PW91 predicts that w-boron nitride [P63mc] has a calculated minimum direct energy gap of 8.284 eV. As measured, BN (hexagonal (h-BN), P63/mmc) has a smallest direct gap of 6.4 eV (film, 300 K, photocurrent spectroscopy).